Computed values

Q: What does r2SCAN give for Zr2InN (space group P63/mmc) (+2% biaxial strain in the (11-20) plane)?
A: The εzz (z normal to the (11-20) plane) is -1.200 %.

Task: estimate the GAM result for Mg2SiO4 (space group Fd-3m) (-3% uniaxial strain along [111]).
Answer: calculated bandgap energy 4.98 eV
Experiment gives unstrained Mg2SiO4 (forsterite, Pnma) a band gap of 8.4 eV (single crystal).

Q: What does PET-MAD-S 1.6 (machine-learned potential) give for orthorhombic W2SiC (space group Imm2)?
A: The atomic volume is 12.8 Å³ per atom.

Q: What does PBEsol give for tetragonal Rb2HgSiSe4 (space group I-42m)?
A: The E_form is -0.76 eV per atom.

Task: estimate the r2SCAN+rVV10 result for orthorhombic SrPb2F6 (space group Immm).
Answer: E_form -3.15 eV per atom

Task: estimate the HSE06 result for rhombohedral SrGeCl (space group R-3m).
Answer: E_form -1.53 eV per atom

Q: What does PBEsol give for AlGa (space group P-6m2)?
A: The density of states within about 0.2 eV of the Fermi energy is 0.424 states/eV per atom.

Task: estimate the rMS-RPBEl result for cubic Ca3PbF8 (space group Pm-3m).
Answer: electron band mass 1.11 m_0

Q: What does SOGGA give for cubic LiHfPdGa (space group F-43m)?
A: The hole effective mass mh* harmonically averaged over directions is 0.571 m_0, the GH is 70.27 GPa, the polycrystalline Young's modulus (Hill) is 179.6 GPa, the elastic constant C11 is 184.2 GPa and the elastic constant C12 is 110.2 GPa.

Task: estimate the HISS result for monoclinic Cu2HgGeS2Te2 (space group C2) (+2% biaxial (010) strain at constant perpendicular cell length).
Answer: calculated bandgap energy 1.11 eV

Task: estimate the r2SCAN result for GaAl4PSb4 (space group R3m) (+1% biaxial strain in the (0001) plane).
Answer: lowest Γ-point phonon frequency excluding acoustic modes (imaginary reported as negative) 39.53 cm^-1

Q: What does LAK give for orthorhombic InAl2BAs4 (space group Amm2)?
A: The electron band mass is 0.19 m_0.

Q: What does M08-HX give for wurtzite-derived Zn2PN3?
A: The calculated bandgap energy is 7.22 eV.
Experiment gives Zn2PN3 (Cmc21) a band gap of 3.8 eV (powder, 295 K, diffuse reflectance).

Q: What does PBEsol+DMFT give for rhombohedral BiFeO3 (space group R3c) (+2% biaxial strain in the (10-10) plane, other dimensions held)?
A: The largest long-lived d-shell local moment in the paramagnetic state is 4.700 μB and the maximum instantaneous local moment of a d shell is 4.726 μB.

Task: estimate the HSE06 result for Hf3ZrSn2 (space group P-4m2) (remark: doubtful: it includes the strain energy of another functional's geometry).
Answer: E_form -0.38 eV per atom

Task: estimate the PBEsol result for orthorhombic W2IrPt (space group Cmmm).
Answer: E_form -0.25 eV per atom

Q: What does LDA give for orthorhombic CaAg4P2 (space group Cmmm) (+1.6% isotropic strain within the (001) plane)?
A: The density of states within about 0.2 eV of the Fermi energy is 0.273 states/eV per atom.

Q: What does vdW-DF-cx give for tetragonal CaRu2SiGe (space group I4mm)?
A: The atomic volume is 17.3 Å³ per atom.

Task: estimate the optB86b-vdW result for orthorhombic VMoPt4 (space group Pmmm).
Answer: density of states within about 0.2 eV of the Fermi energy 0.667 states/eV per atom

Task: estimate the SCAN result for monoclinic AuMnO2 (space group C2/m) (in the unit cell of AgMnO2).
Answer: largest local spin magnetic moment μ_spin 3.717 μB

Task: estimate the RS-DDH result for orthorhombic Cs2HgIBr3 (space group Immm).
Answer: calculated bandgap energy 2.08 eV

Task: estimate the r2SCAN result for β-MoSi2 (space group P6222).
Answer: theoretical density 6.322 g cm⁻³, avg. NN distance rNN 2.556 Å, lattice parameter along the a axis 4.587 Å, length of lattice vector c 6.579 Å and mean Mo-site bond distance (CN = 10) 2.616 Å
In the lab, it shows a density of 6.29 g/cm³ (C40, hexagonal, X-ray) and a = 4.642 Å (CrSi2 type (C40), high-temperature).

Task: estimate the SCAN result for tetragonal YNiHgGe2 (space group I-4m2) (in the unit cell of YNiHgSi2).
Answer: density of states within about 0.2 eV of the Fermi energy 0.235 states/eV per atom

Task: estimate the evGW0@r2SCAN result for tetragonal BSi2As (space group I-42d).
Answer: calculated bandgap energy 0.66 eV